| Formula | Space group | measured | Functional | Result |
|---|---|---|---|---|
| Nb<sub>4</sub>VMo<sub>3</sub> | Pmmm | - | r2SCAN | plasma frequency ω<sub>p</sub> 5.28 eV; v<sub>F</sub>,rms 4.77 ×10⁵ m/s; ρ<sub>0λ</sub> product 9.33 ×10⁻¹⁶ Ω m²; ω<sub>p</sub>,min 4.20 eV; ω<sub>p</sub>,max 6.20 eV; resistivity scaling figure of merit ρλ for the best axis 7.05 ×10⁻¹⁶ Ω m² |
| Pd<sub>12</sub>Al<sub>3</sub>Bi | P4/mmm | - | r2SCAN | partial DOS of Pd 4d states at E<sub>F</sub> per eV and Pd atom 0.61; partial DOS of Al 3p states at E<sub>F</sub> per eV and Al atom 0.17; partial DOS of Bi 6s states at E<sub>F</sub> per eV and Bi atom 0.026; partial DOS of Bi 6p states at E<sub>F</sub> per eV and Bi atom 0.27 |
| AuVSe<sub>2</sub> | P6<sub>3</sub>/mmc | - | r2SCAN | Weiss temperature θ<sub>W</sub> -912 K |
| Tl<sub>2</sub>LaMnBr<sub>8</sub> | P-1 | - | r²SCAN+U+rVV10 | m<sub>e</sub>* at 19° from [1−10] 1.1 m₀; electron effective mass along a direction 19° from the reciprocal axis c* 1.7 m₀; m<sub>e</sub>* at 4° from [110] 5.3 m₀ |
| Gd<sub>2</sub>SnI<sub>2</sub> | P-3m1 | - | r²SCAN+rVV10 | energy separation to the next valence band of the same spin 0.00 eV |
| C<sub>10</sub>H<sub>14</sub>F<sub>3</sub>NO<sub>3</sub>S | P2<sub>1</sub> | - | r²SCAN + SOC | bandgap (r2SCAN, SOC included) 2.95 eV |
| KLiPu2O4 | Cmcm | - | r²SCAN+U | net magnetization 1.2 μB/atom |
| MnRh<sub>2</sub> | Pnma | - | r2SCAN | net magnetization 0.0 μB/atom |
| Y<sub>6</sub>SbAs<sub>3</sub>P<sub>2</sub> | C2/m | - | r2SCAN | average QTAIM charge of Y 1.82 e; average QTAIM charge of Sb -1.67 e; average QTAIM charge of As -1.82 e; average QTAIM charge of P -1.90 e |
| EuB3O6 | C2/c | - | r2SCAN | net magnetization 0.6 μB/atom |
| NaSi<sub>2</sub>O<sub>4</sub>(OH)·H<sub>2</sub>O | Fdd2 | volume = 10.89 Å³/atom (diffraction) | r2SCAN | V/N 11 Å^3/atom |
| Hf<sub>3</sub>PdAl<sub>3</sub>Ge<sub>2</sub> | P-62m | - | r2SCAN | V/N 17 Å^3/atom |
| La<sub>2</sub>RuZn<sub>4</sub> | P4/nmm | - | r2SCAN | formation enthalpy -0.4 eV per atom |
| Ti<sub>13</sub>Nb<sub>3</sub> | Amm2 | - | r2SCAN | ρλ along the worst axis 12.6 ×10⁻¹⁶ Ω m²; transport spin polarization 3 % |
| TaFeIrZn | F-43m | - | r2SCAN | density of states at the Fermi level 0.72 per eV per atom |
| ZrSn<sub>2</sub>Cl<sub>8</sub> | C2/m | - | r²SCAN + SOC | valence-band spin splitting 0.00 meV; spin-splitting parameter α of the valence band 0.00 eV Å; SOC-induced conduction-band spin splitting 0.00 meV; k-linear conduction-band spin-splitting coefficient 0.00 eV Å |